Computed values

crystal, space group, case, method, remark, result, measured
zinc-blende GaN, -, +2% biaxial strain in the (110) plane, DFT-PBEsol, -, strain energy 10.40 meV/atom; mean in-plane stress σ_∥ (positive = tensile) 7.746 GPa, -
3R-MoSe2, R3m, -1% uniaxial strain along [11-20], GLLB-SC, -, calculated energy band gap 1.5 eV, "MoSe2 (R3m): optical gap 1.54 eV (nanostructure, 1 layer, photoluminescence)"
Co2ZrGe2, #139, -, DFT (LDA), -, volume per atom 14 Å³ per atom, -
Sc2CoAg, #123, at 1.5 GPa, DFT (r2SCAN), -, a-axis lattice constant 3.203 angstrom; lattice constant c 6.825 angstrom; volumetric mass density 6.088 g/cm^3; ⟨d_NN⟩ 2.781 angstrom; minimum first-shell distance around Co 2.721 angstrom; longest Co–neighbour distance in the first coordination sphere 2.721 angstrom, -
MnInAl, #47, -, DFT-PBEsol, -, formation enthalpy 0.0 eV atom⁻¹, -
Zr2Ta2CN, P2/m, -, r2SCAN+D3(BJ), -, DOS within ~0.2 eV of E_F 0.481 states/eV per atom; isotropic shear modulus μ (Hill approximation) 110.3 GPa; polycrystalline Young's modulus (Hill) 279.6 GPa; ν (Hill average) 0.267; longitudinal wave velocity of the polycrystalline aggregate 5.710 km/s; polycrystalline transverse sound velocity 3.219 km/s, -
Hf2OSe, #194, -, BLYP, -, DOS within ~0.2 eV of E_F 0.324 states/eV per atom, -
GaAl3N3P, #38, -, DFT-PBEsol, -, lowest zone-centre optic mode frequency (negative when imaginary) 92.70 cm-1, -
Zr3AgZn2, #123, +1.6% biaxial strain in the (001) plane, hybrid DFT (HSE06), -, calculated energy band gap 0.0 eV, -
Cs2RbIrO6, Fm-3m, -, PBEsol0, -, calculated minimum direct band gap 2.234 eV, -
Y4Sb3As, Pm-3m, -, DFT (r2SCAN), -, formation enthalpy -1.5 eV atom⁻¹, -
stannite Ag2ZnSiS4, -, -, DFT-PBEsol, -, calculated minimum direct band gap 1.224 eV, "Ag2ZnSiS4 (monoclinic, Pc): band gap 3.28 eV (direct)"
Zr3Au2In, #123, -, DFT (r2SCAN), -, formation enthalpy -0.5 eV atom⁻¹, -
In2PSb, #12, -, DFT (r2SCAN), -, DOS within ~0.4 eV of E_F 0.425 states/eV per atom; maximum zone-centre vibrational frequency of the computational cell 230.9 cm-1, -
ScAlO3, #161, -, DFT (r2SCAN), -, directional harmonic mean hole mass ⟨1/m_h*⟩⁻¹ 1.129 m₀; isotropic shear modulus μ (Hill approximation) 110.6 GPa; polycrystalline Young's modulus (Hill) 279.1 GPa; stiffness matrix element C11 404.6 GPa; stiffness matrix element C12 182.0 GPa; stiffness matrix element C13 98.24 GPa, "ScAlO3 (perovskite, Pnma): shear modulus 140 GPa (isotropic aggregate)"
CaLaS2, #166, -, PET-OMat-S (machine-learned potential), without LO-TO splitting, ω_max(Γ) 259 cm-1, -
Nb3Mo3Pt2, #155, -, SevenNet-l3i5 (machine-learned potential), -, isotropic shear modulus μ (Hill approximation) 67.54 GPa; polycrystalline Young's modulus (Hill) 184.6 GPa; stiffness matrix element C11 314.8 GPa; stiffness matrix element C12 173.9 GPa; stiffness matrix element C13 200.5 GPa; stiffness matrix element C33 291.2 GPa, -
Ba2RuInO6, #225, +0.5% biaxial strain in the (111) plane, r2SCAN+D3(BJ)-ATM, not the ground state, calculated energy band gap 1.1 eV, -
MoPt2-type VPt2, Immm, -, DFT (LDA), -, DOS within ~0.2 eV of E_F 0.696 states/eV per atom; mean carrier speed at the Fermi energy 4.596 10⁵ m/s, -
CaGa4P4S, #160, -, DFT (r2SCAN), -, electron band mass 0.18 m₀, -
Li4CuNBrCl, #44, "+1% biaxial strain in the (010) plane, other dimensions held", GW (G₀W₀@r2SCAN), -, calculated energy band gap 2.2 eV, -
Zr3S2Se4, #164, "+2% biaxial strain in the (0001) plane, other dimensions held", HSE06+D3(BJ), -, calculated minimum direct band gap 1.388 eV; strain energy 8.946 meV/atom; mean in-plane stress σ_∥ (positive = tensile) 2.994 GPa, -
YZrCu2Ga2, #187, -, hybrid DFT (HSE06), -, stiffness matrix element C33 128.9 GPa; stiffness matrix element C44 57.11 GPa; ν (Hill average) 0.242; longitudinal wave velocity of the polycrystalline aggregate 5.103 km/s; polycrystalline transverse sound velocity 2.976 km/s; Debye characteristic temperature from elastic data 374.1 K, -
CaNbNO2, #99, -, MACE-MPA-0 (machine-learned potential), without LO-TO splitting, ω_max(Γ) 788 cm-1, -